r²SCAN gives Nb₂Be₁₇ in R3̄m, #166 an elastic shear modulus of 161 GPa, a modulus of elasticity of 352 GPa, a ν of 0.09, a volumetric mass density of 3.35 g cm⁻³, a bulk modulus −V(∂P/∂V) of 144 GPa and an A_U of 0.04. When it is measured, the shear modulus is 143 GPa (hR19), the Young's modulus is 296 GPa (polycrystal, 298 K, dynamic), the Poisson's ratio is 0.121 (hR19), the density is 3.28 g/cm³ (hexagonal, theoretical density) and the bulk modulus is 141 GPa (hR19).
r²SCAN gives YMo2Ge2C in P4/mmm an elastic shear modulus of 78.2 GPa, a modulus of elasticity of 204 GPa, a ν of 0.30, a volumetric mass density of 7.46 g cm⁻³, a bulk modulus −V(∂P/∂V) of 172 GPa and an A_U of 0.86.
r²SCAN predicts that Tl2Ti(IO3)6 in R-3 has an elastic shear modulus of 20.8 GPa, a modulus of elasticity of 50.7 GPa, a ν of 0.22, a volumetric mass density of 5.76 g cm⁻³, a bulk modulus −V(∂P/∂V) of 29.4 GPa and an A_U of 0.51.
r²SCAN predicts that Mg₃NiAl₃Ge₂ in P6̄2m, #189 has an elastic shear modulus of 51.1 GPa, a modulus of elasticity of 127 GPa, a ν of 0.24, a volumetric mass density of 3.93 g cm⁻³, a bulk modulus −V(∂P/∂V) of 82.9 GPa and an A_U of 0.04.
r²SCAN predicts that MnPd4 in I4/m has an elastic shear modulus of 53.8 GPa, a modulus of elasticity of 146 GPa, a ν of 0.35, a volumetric mass density of 10.7 g cm⁻³, a bulk modulus −V(∂P/∂V) of 166 GPa and an A_U of 1.9.
r2SCAN+rVV10 predicts that indium monotelluride (InTe) in R3̄m, #166 has an elastic shear modulus of 13.3 GPa, a modulus of elasticity of 33.4 GPa, a ν of 0.26, a volumetric mass density of 5.60 g cm⁻³, a bulk modulus −V(∂P/∂V) of 21.7 GPa and an A_U of 0.76. In the lab, InTe (I4/mcm) shows a density of 6.29 g/cm³ (298 K) and a bulk modulus of 28.7 GPa (high-pressure diffraction).
r²SCAN predicts that BaPt3Cu2 in P6/mmm has an elastic shear modulus of 61.9 GPa, a modulus of elasticity of 162 GPa, a ν of 0.31, a volumetric mass density of 13 g cm⁻³, a bulk modulus −V(∂P/∂V) of 140 GPa and an A_U of 0.02.
r²SCAN predicts that Ba₂Fe₄AsP₃ in Amm2, #38 has an elastic shear modulus of 42.7 GPa, a modulus of elasticity of 105 GPa, a ν of 0.22, a volumetric mass density of 5.56 g cm⁻³, a bulk modulus −V(∂P/∂V) of 62.7 GPa and an A_U of 0.25.
r²SCAN predicts that BaSrCu2Ge2 in P-3m1 has an elastic shear modulus of 24.5 GPa, a modulus of elasticity of 63.9 GPa, a ν of 0.30, a volumetric mass density of 5.59 g cm⁻³, a bulk modulus −V(∂P/∂V) of 53.5 GPa and an A_U of 0.29.
r²SCAN gives Cu₄As in I4/m, #87 an elastic shear modulus of 36.3 GPa, a modulus of elasticity of 100 GPa, a ν of 0.38, a volumetric mass density of 8.73 g cm⁻³, a bulk modulus −V(∂P/∂V) of 137 GPa and an A_U of 0.62.
r²SCAN predicts that Na₃MoO₃N in Pmn2₁, #31 has an elastic shear modulus of 16.8 GPa, a modulus of elasticity of 44.8 GPa, a ν of 0.34, a volumetric mass density of 3.00 g cm⁻³, a bulk modulus −V(∂P/∂V) of 43.3 GPa and an A_U of 0.43.
r²SCAN gives YSc₂MgZn₄ in R3̄m, #166 an elastic shear modulus of 34.0 GPa, a modulus of elasticity of 87.9 GPa, a ν of 0.29, a volumetric mass density of 5.01 g cm⁻³, a bulk modulus −V(∂P/∂V) of 70.2 GPa and an A_U of 1.1.
r²SCAN predicts that Y₆Co₂Al in Immm, #71 has an elastic shear modulus of 31.8 GPa, a modulus of elasticity of 79.5 GPa, a ν of 0.25, a volumetric mass density of 4.97 g cm⁻³, a bulk modulus −V(∂P/∂V) of 53.2 GPa and an A_U of 0.03.
r²SCAN predicts that Ca4ZrN4 in P-1 has an elastic shear modulus of 43.5 GPa, a modulus of elasticity of 113 GPa, a ν of 0.30, a volumetric mass density of 3.35 g cm⁻³, a bulk modulus −V(∂P/∂V) of 92.5 GPa and an A_U of 0.64.
r²SCAN gives BaSrGe₃ in Cmcm, #63 an elastic shear modulus of 20.0 GPa, a modulus of elasticity of 51.0 GPa, a ν of 0.28, a volumetric mass density of 5.12 g cm⁻³, a bulk modulus −V(∂P/∂V) of 34.8 GPa and an A_U of 1.8.
r²SCAN gives bismuth copper oxyselenide (BiCuOSe) in P4/nmm, #129 an elastic shear modulus of 33.3 GPa, a modulus of elasticity of 88.5 GPa, a ν of 0.33, a volumetric mass density of 8.81 g cm⁻³, a bulk modulus −V(∂P/∂V) of 84.5 GPa and an A_U of 0.39. In the lab, BiCuOSe (P4/nmm) shows a Young's modulus of 76.5 GPa (tetragonal, ZrSiCuAs type), a Poisson's ratio of 0.25, a density of 8.9 g/cm³ (ZrCuSiAs type, 298 K, theoretical density from lattice parameters) and a bulk modulus of 83 GPa (powder, synchrotron XRD in diamond anvil cell).
r²SCAN gives LiCaMgSiN3 in C2/m an elastic shear modulus of 72.4 GPa, a modulus of elasticity of 178 GPa, a ν of 0.23, a volumetric mass density of 2.90 g cm⁻³, a bulk modulus −V(∂P/∂V) of 110 GPa and an A_U of 0.29.
r²SCAN gives SrRuIrSn₂ in P4/nmm, #129 an elastic shear modulus of 28.6 GPa, a modulus of elasticity of 78.8 GPa, a ν of 0.38, a volumetric mass density of 9.16 g cm⁻³, a bulk modulus −V(∂P/∂V) of 108 GPa and an A_U of 0.17.
r²SCAN gives Mg₅MoRh₆ in Immm, #71 an elastic shear modulus of 73.2 GPa, a modulus of elasticity of 188 GPa, a ν of 0.28, a volumetric mass density of 7.83 g cm⁻³, a bulk modulus −V(∂P/∂V) of 143 GPa and an A_U of 0.13.
r²SCAN gives MgZrAu₂ in Fm3̄m, #225 an elastic shear modulus of 35.8 GPa, a modulus of elasticity of 98.2 GPa, a ν of 0.37, a volumetric mass density of 11.3 g cm⁻³, a bulk modulus −V(∂P/∂V) of 127 GPa and an A_U of 0.97.
r²SCAN gives La₃CS₂ in C2/c, #15 an elastic shear modulus of 46.7 GPa, a modulus of elasticity of 118 GPa, a ν of 0.26, a volumetric mass density of 5.59 g cm⁻³, a bulk modulus −V(∂P/∂V) of 82.4 GPa and an A_U of 0.46.
r2SCAN+U predicts that Sr₄Fe₄O₁₁ in Cmmm, #65 has an elastic shear modulus of 83.0 GPa, a modulus of elasticity of 210 GPa, a ν of 0.27, a volumetric mass density of 5.37 g cm⁻³, a bulk modulus −V(∂P/∂V) of 149 GPa and an A_U of 0.19.
r2SCAN+rVV10 gives Rb2NaIrBr6 in P-3m1 an elastic shear modulus of 5.3 GPa, a modulus of elasticity of 13.9 GPa, a ν of 0.31, a volumetric mass density of 4.57 g cm⁻³, a bulk modulus −V(∂P/∂V) of 11.4 GPa and an A_U of 8.1.
r²SCAN gives silver sodium nitrite (NaAg(NO₂)₂) in Fdd2, #43 an elastic shear modulus of 10.3 GPa, a modulus of elasticity of 27.3 GPa, a ν of 0.33, a volumetric mass density of 3.37 g cm⁻³, a bulk modulus −V(∂P/∂V) of 21.3 GPa and an A_U of 3.6. When it is measured, the density is 3.26 g/cm³ (II, 298 K).
r²SCAN predicts that alpha-IrSn₄ has an elastic shear modulus of 49.0 GPa, a modulus of elasticity of 124 GPa, a ν of 0.27, a volumetric mass density of 9.49 g cm⁻³, a bulk modulus −V(∂P/∂V) of 90.2 GPa and an A_U of 0.32.
r²SCAN predicts that SrGaAlS₄ in P4/nbm, #125 has an elastic shear modulus of 24.5 GPa, a modulus of elasticity of 60.7 GPa, a ν of 0.24, a volumetric mass density of 3.11 g cm⁻³, a bulk modulus −V(∂P/∂V) of 37.4 GPa and an A_U of 0.51.
r2SCAN+rVV10 predicts that Sr₆P₃N in R3̄, #148 has an elastic shear modulus of 13.3 GPa, a modulus of elasticity of 35.4 GPa, a ν of 0.33, a volumetric mass density of 3.37 g cm⁻³, a bulk modulus −V(∂P/∂V) of 31.5 GPa and an A_U of 2.3.
r²SCAN predicts that Ir2HfSi in Cmcm has an elastic shear modulus of 100 GPa, a modulus of elasticity of 265 GPa, a ν of 0.33, a volumetric mass density of 16 g cm⁻³, a bulk modulus −V(∂P/∂V) of 253 GPa and an A_U of 1.0.
r²SCAN gives Ti₄SnBiN₂ in P6̄m2, #187 an elastic shear modulus of 68.4 GPa, a modulus of elasticity of 177 GPa, a ν of 0.29, a volumetric mass density of 7.57 g cm⁻³, a bulk modulus −V(∂P/∂V) of 139 GPa and an A_U of 0.12.
r²SCAN gives Nb3Ni3C in Fd-3m an elastic shear modulus of 110 GPa, a modulus of elasticity of 283 GPa, a ν of 0.28, a volumetric mass density of 8.56 g cm⁻³, a bulk modulus −V(∂P/∂V) of 219 GPa and an A_U of 0.02.
r²SCAN predicts that BaAuGa₂Sn in I4mm, #107 has an elastic shear modulus of 23.1 GPa, a modulus of elasticity of 61.1 GPa, a ν of 0.32, a volumetric mass density of 7.96 g cm⁻³, a bulk modulus −V(∂P/∂V) of 57.7 GPa and an A_U of 0.24.
r²SCAN gives MgIrAl2 in Cmcm an elastic shear modulus of 39.3 GPa, a modulus of elasticity of 104 GPa, a ν of 0.32, a volumetric mass density of 6.62 g cm⁻³, a bulk modulus −V(∂P/∂V) of 96.2 GPa and an A_U of 1.3.